Relaxed structures from a DFT study of Sb on Te's site in CdTe (F-43m)

They can include metastable forms and reference structures, such as a clean host or a free molecule. Learned potentials proposed many of the starting structures, and made any amorphous part.

A periodic cell (Cd27SbTe26, charge -1), relaxed in HSE06:
54
Lattice="9.7754 0 -9.7754 0 9.7754 -9.7754 9.7754 9.7754 0" pbc="T T T"
Cd 9.848 9.845 -19.481
Cd 12.971 12.984 -19.489
Cd 16.298 16.306 -19.532
Sb 11.408 11.421 -17.918
Te 14.663 14.659 -17.944
Te 17.925 17.924 -17.933
Cd 12.968 9.841 -16.359
Cd 9.826 12.979 -16.354
Cd 9.769 6.546 -16.28
Cd 6.538 9.777 -16.283
Cd 16.265 13.043 -16.289
Cd 13.04 16.276 -16.293
Te 11.418 8.145 -14.66
Te 8.14 11.415 -14.655
Te 14.656 11.379 -14.674
Te 17.922 14.647 -14.667
Te 11.386 14.656 -14.675
Te 14.66 17.912 -14.668
Cd 13.04 13.045 -13.067
Cd 9.775 3.27 -13.006
Cd 13.028 6.527 -13.031
Cd 3.269 9.774 -13.012
Cd 9.772 9.779 -13.049
Cd 16.299 9.812 -13.034
Cd 9.803 16.3 -13.036
Cd 16.293 16.291 -13.036
Te 11.422 4.889 -11.403
Te 8.144 8.14 -11.408
Te 14.674 8.145 -11.41
Te 4.888 11.416 -11.406
Te 11.407 11.404 -11.415
Te 17.934 11.382 -11.396
Te 14.661 14.648 -11.408
Te 8.149 14.668 -11.406
Te 11.394 17.921 -11.403
Cd 6.547 3.27 -9.782
Cd 3.27 6.544 -9.784
Cd 9.774 6.51 -9.78
Cd 6.498 9.779 -9.783
Cd 13.039 9.783 -9.779
Cd 9.776 13.042 -9.775
Te 8.149 4.89 -8.133
Te 4.888 8.145 -8.136
Te 11.408 8.137 -8.148
Te 8.137 11.4 -8.148
Te 14.673 11.4 -8.148
Te 11.403 14.67 -8.148
Cd 3.257 3.264 -6.517
Cd 6.521 6.53 -6.53
Cd 9.774 9.78 -6.516
Te 4.89 4.889 -4.891
Te 8.146 8.141 -4.881
Te 11.405 11.397 -4.879
Cd 6.517 3.264 -3.253

A periodic cell (Cd27SbTe26, net moment 1 μB), relaxed in HSE06:
54
Lattice="9.7754 0 -9.7754 0 9.7754 -9.7754 9.7754 9.7754 0" pbc="T T T"
Cd 9.802 9.802 -19.516
Sb 11.401 11.364 -17.921
Te 14.681 14.683 -17.903
Te 17.915 17.901 -17.927
Cd 9.769 6.521 -16.285
Cd 12.98 9.805 -16.302
Cd 16.282 13.026 -16.277
Te 8.188 11.404 -14.703
Te 14.668 11.373 -14.662
Te 17.913 14.654 -14.661
Te 11.407 8.116 -14.647
Te 11.439 14.677 -14.649
Te 14.672 17.949 -14.641
Cd 6.517 6.519 -13.032
Cd 9.79 9.773 -13.036
Cd 6.52 13.02 -13.029
Cd 13.06 13.02 -13.037
Cd 19.533 13.026 -13.029
Cd 9.782 16.3 -13.03
Te 11.378 4.914 -11.433
Te 14.671 8.137 -11.407
Te 8.118 8.175 -11.413
Te 4.834 11.432 -11.351
Te 11.41 11.396 -11.408
Te 17.919 11.375 -11.413
Te 8.154 14.636 -11.413
Te 14.662 14.658 -11.405
Te 11.399 17.909 -11.403
Cd 3.266 6.529 -9.776
Cd 9.762 6.558 -9.797
Cd 6.49 9.792 -9.755
Cd 13.038 9.777 -9.779
Cd 9.788 13.032 -9.766
Cd 16.295 13.019 -9.8
Cd 12.954 3.371 -9.709
Te 8.133 4.899 -8.183
Te 11.406 8.142 -8.151
Te 14.663 11.397 -8.152
Te 4.879 8.139 -8.132
Te 8.145 11.401 -8.144
Te 11.406 14.662 -8.146
Cd 9.815 3.359 -6.55
Cd 6.517 6.526 -6.521
Cd 13.056 6.556 -6.506
Cd 9.78 9.782 -6.518
Cd 16.298 9.775 -6.531
Cd 13.027 13.034 -6.524
Te 4.901 4.858 -4.896
Te 8.155 8.129 -4.895
Te 11.404 11.4 -4.886
Cd 3.291 6.518 -3.267
Cd 6.527 9.776 -3.267
Cd 3.248 0.016 -3.233
Cd 6.533 6.52 -0.018

A periodic cell (Cd27SbTe26, charge +1, net moment 2 μB), relaxed in HSE06:
54
Lattice="9.7754 0 -9.7754 0 9.7754 -9.7754 9.7754 9.7754 0" pbc="T T T"
Sb 11.389 11.339 -17.938
Te 14.669 14.652 -17.899
Te 17.934 17.933 -17.942
Cd 13.108 9.847 -16.208
Te 11.414 8.162 -14.681
Te 8.143 11.362 -14.662
Te 11.432 14.654 -14.656
Te 17.935 14.685 -14.673
Te 14.666 17.912 -14.664
Te 14.714 11.434 -14.614
Cd 6.518 6.517 -13.034
Cd 9.792 9.765 -13.009
Cd 13.043 13.041 -13
Te 17.875 11.422 -11.455
Te 11.389 4.868 -11.402
Te 8.146 8.131 -11.403
Te 14.653 8.127 -11.395
Te 4.888 11.362 -11.409
Te 11.407 11.397 -11.404
Te 8.151 14.648 -11.401
Te 14.656 14.685 -11.391
Te 11.386 17.928 -11.4
Cd 3.241 6.533 -9.767
Cd 9.784 6.537 -9.77
Cd 6.54 9.767 -9.758
Cd 13.032 9.785 -9.77
Cd 19.493 9.836 -9.847
Cd 9.785 13.03 -9.768
Cd 16.269 13.035 -9.783
Te 8.156 4.862 -8.164
Te 11.408 8.14 -8.148
Te 4.865 8.166 -8.137
Te 8.148 11.397 -8.146
Te 14.662 11.397 -8.149
Te 11.403 14.66 -8.149
Cd 0.01 6.533 -6.535
Cd 6.512 6.526 -6.513
Cd 13.034 6.54 -6.52
Cd 9.783 9.784 -6.523
Cd 16.275 9.762 -6.54
Cd 6.551 13.041 -6.511
Cd 13.024 13.029 -6.528
Cd 9.723 3.324 -6.427
Te 4.881 4.876 -4.899
Te 8.156 8.126 -4.904
Te 11.403 11.397 -4.891
Cd 6.517 3.295 -3.259
Cd 3.271 6.528 -3.266
Cd 9.769 6.522 -3.254
Cd 6.521 9.728 -3.26
Cd 13.012 9.761 -3.278
Cd 9.77 13.037 -3.285
Cd 3.342 3.326 -0.061
Cd 6.528 6.525 -0.008

A periodic cell (Cd27SbTe26, charge +1), relaxed in DD-RSH-CAM with forces of up to 0.18 eV/Å left:
54
Lattice="9.7754 0 -9.7754 0 9.7754 -9.7754 9.7754 9.7754 0" pbc="T T T"
Te 13.797 13.795 -17.854
Te 18.36 18.353 -17.903
Sb 11.818 11.786 -17.489
Cd 9.757 13.164 -16.142
Te 17.745 14.677 -14.965
Te 14.678 17.744 -14.984
Te 11.426 8.153 -14.608
Te 8.142 11.438 -14.599
Te 14.702 11.339 -14.424
Te 11.343 14.707 -14.41
Cd 16.247 16.27 -13.153
Cd 9.77 9.789 -12.997
Cd 16.379 9.731 -12.876
Cd 13.017 13.018 -12.907
Cd 9.724 16.383 -12.847
Te 11.18 4.9 -11.637
Te 4.892 11.19 -11.635
Te 8.085 8.091 -11.493
Te 18.035 11.466 -11.392
Te 14.699 14.685 -11.402
Te 11.489 18.031 -11.389
Te 14.663 8.102 -11.286
Te 11.372 11.374 -11.32
Te 8.101 14.668 -11.254
Cd 6.564 3.296 -9.787
Cd 9.69 6.508 -9.809
Cd 3.296 6.552 -9.787
Cd 6.493 9.712 -9.813
Cd 13.032 9.794 -9.688
Cd 9.793 13.031 -9.671
Te 11.36 8.076 -8.189
Te 8.074 11.355 -8.18
Te 14.7 11.435 -8.158
Te 8.153 4.889 -8.105
Te 4.923 8.118 -8.113
Te 11.443 14.694 -8.146
Cd 12.816 6.308 -6.565
Cd 9.737 9.739 -6.565
Cd 6.307 12.839 -6.563
Cd 6.577 0.069 -6.543
Cd 3.268 3.262 -6.524
Cd 6.548 6.523 -6.471
Cd 0.052 6.572 -6.541
Cd 3.414 9.718 -6.376
Te 11.379 11.371 -4.972
Te 4.887 4.884 -4.878
Te 8.157 8.141 -4.829
Cd 13.062 9.583 -3.566
Cd 9.58 13.057 -3.557
Cd 6.494 3.315 -3.218
Cd 3.293 6.502 -3.238
Cd 2.873 2.888 -0.712
Cd 7.106 7.129 -0.176
Cd 0.546 0.547 -0.038

A periodic cell (Cd27SbTe26, charge -1), relaxed in DD-RSH-CAM:
54
Lattice="9.7754 0 -9.7754 0 9.7754 -9.7754 9.7754 9.7754 0" pbc="T T T"
Cd 9.848 9.845 -19.481
Cd 12.971 12.984 -19.489
Cd 16.298 16.306 -19.532
Sb 11.408 11.421 -17.918
Te 14.663 14.659 -17.944
Te 17.925 17.924 -17.933
Cd 12.968 9.841 -16.359
Cd 9.826 12.979 -16.354
Cd 9.769 6.546 -16.28
Cd 6.538 9.777 -16.283
Cd 16.265 13.043 -16.289
Cd 13.04 16.276 -16.293
Te 11.418 8.145 -14.66
Te 8.14 11.415 -14.655
Te 14.656 11.379 -14.674
Te 17.922 14.647 -14.667
Te 11.386 14.656 -14.675
Te 14.66 17.912 -14.668
Cd 13.04 13.045 -13.067
Cd 9.775 3.27 -13.006
Cd 13.028 6.527 -13.031
Cd 3.269 9.774 -13.012
Cd 9.772 9.779 -13.049
Cd 16.299 9.812 -13.034
Cd 9.803 16.3 -13.036
Cd 16.293 16.291 -13.036
Te 11.422 4.889 -11.403
Te 8.144 8.14 -11.408
Te 14.674 8.145 -11.41
Te 4.888 11.416 -11.406
Te 11.407 11.404 -11.415
Te 17.934 11.382 -11.396
Te 14.661 14.648 -11.408
Te 8.149 14.668 -11.406
Te 11.394 17.921 -11.403
Cd 6.547 3.27 -9.782
Cd 3.27 6.544 -9.784
Cd 9.774 6.51 -9.78
Cd 6.498 9.779 -9.783
Cd 13.039 9.783 -9.779
Cd 9.776 13.042 -9.775
Te 8.149 4.89 -8.133
Te 4.888 8.145 -8.136
Te 11.408 8.137 -8.148
Te 8.137 11.4 -8.148
Te 14.673 11.4 -8.148
Te 11.403 14.67 -8.148
Cd 3.257 3.264 -6.517
Cd 6.521 6.53 -6.53
Cd 9.774 9.78 -6.516
Te 4.89 4.889 -4.891
Te 8.146 8.141 -4.881
Te 11.405 11.397 -4.879
Cd 6.517 3.264 -3.253

A periodic cell (Cd27SbTe26, net moment 1 μB), relaxed in DD-RSH-CAM:
54
Lattice="9.7754 0 -9.7754 0 9.7754 -9.7754 9.7754 9.7754 0" pbc="T T T"
Cd 9.796 9.794 -19.523
Sb 11.401 11.359 -17.921
Te 14.685 14.686 -17.902
Te 17.914 17.9 -17.926
Cd 9.769 6.52 -16.285
Cd 12.985 9.797 -16.295
Cd 16.283 13.025 -16.277
Te 8.19 11.405 -14.705
Te 14.67 11.374 -14.66
Te 17.914 14.655 -14.661
Te 11.405 8.113 -14.645
Te 11.442 14.68 -14.646
Te 14.673 17.95 -14.64
Cd 6.517 6.518 -13.032
Cd 9.791 9.773 -13.035
Cd 6.52 13.018 -13.029
Cd 13.06 13.019 -13.036
Cd 19.533 13.025 -13.03
Cd 9.78 16.299 -13.03
Te 11.375 4.918 -11.437
Te 14.671 8.138 -11.406
Te 8.117 8.177 -11.413
Te 11.41 11.397 -11.407
Te 17.917 11.375 -11.414
Te 8.155 14.635 -11.413
Te 14.662 14.658 -11.405
Te 11.4 17.908 -11.405
Te 4.831 11.435 -11.347
Cd 3.265 6.528 -9.776
Cd 9.762 6.559 -9.798
Cd 6.49 9.792 -9.755
Cd 13.038 9.777 -9.779
Cd 9.788 13.032 -9.766
Cd 16.294 13.018 -9.801
Cd 12.955 3.38 -9.711
Te 8.13 4.901 -8.186
Te 11.406 8.142 -8.151
Te 14.662 11.398 -8.152
Te 4.88 8.139 -8.132
Te 8.145 11.402 -8.144
Te 11.406 14.663 -8.146
Cd 9.813 3.367 -6.547
Cd 6.517 6.525 -6.52
Cd 13.057 6.557 -6.506
Cd 9.78 9.782 -6.518
Cd 16.298 9.775 -6.531
Cd 13.027 13.034 -6.525
Te 4.902 4.857 -4.896
Te 8.155 8.129 -4.896
Te 11.404 11.401 -4.886
Cd 3.293 6.517 -3.268
Cd 6.527 9.774 -3.267
Cd 3.248 0.016 -3.233
Cd 6.533 6.519 -0.02

A periodic cell (Cd27SbTe26, charge +1, net moment 2 μB), relaxed in DD-RSH-CAM:
54
Lattice="9.7754 0 -9.7754 0 9.7754 -9.7754 9.7754 9.7754 0" pbc="T T T"
Sb 11.388 11.333 -17.94
Te 14.669 14.653 -17.896
Te 17.935 17.934 -17.942
Cd 13.117 9.843 -16.199
Te 11.414 8.163 -14.682
Te 8.144 11.361 -14.663
Te 11.436 14.656 -14.656
Te 17.937 14.688 -14.674
Te 14.667 17.914 -14.663
Te 14.718 11.439 -14.61
Cd 6.518 6.516 -13.035
Cd 9.793 9.764 -13.009
Cd 13.043 13.04 -12.997
Te 17.871 11.426 -11.459
Te 11.387 4.87 -11.403
Te 8.145 8.132 -11.404
Te 14.652 8.126 -11.394
Te 4.887 11.362 -11.408
Te 11.406 11.397 -11.404
Te 8.151 14.648 -11.401
Te 14.655 14.688 -11.389
Te 11.387 17.928 -11.399
Cd 19.481 9.83 -9.858
Cd 3.24 6.532 -9.765
Cd 9.784 6.539 -9.77
Cd 6.539 9.766 -9.757
Cd 13.032 9.784 -9.771
Cd 9.785 13.029 -9.768
Cd 16.267 13.034 -9.783
Te 8.157 4.863 -8.166
Te 11.407 8.142 -8.148
Te 4.864 8.168 -8.136
Te 8.148 11.397 -8.147
Te 14.662 11.398 -8.149
Te 11.403 14.658 -8.149
Cd 0.011 6.532 -6.536
Cd 6.511 6.524 -6.516
Cd 13.034 6.542 -6.52
Cd 9.782 9.783 -6.523
Cd 16.275 9.762 -6.541
Cd 6.553 13.04 -6.511
Cd 13.025 13.028 -6.527
Cd 9.717 3.332 -6.42
Te 4.881 4.877 -4.899
Te 8.157 8.124 -4.905
Te 11.403 11.397 -4.891
Cd 6.516 3.292 -3.26
Cd 3.269 6.526 -3.266
Cd 9.77 6.52 -3.253
Cd 6.521 9.723 -3.26
Cd 13.011 9.76 -3.278
Cd 9.77 13.036 -3.287
Cd 3.349 3.334 -0.068
Cd 6.528 6.523 -0.006
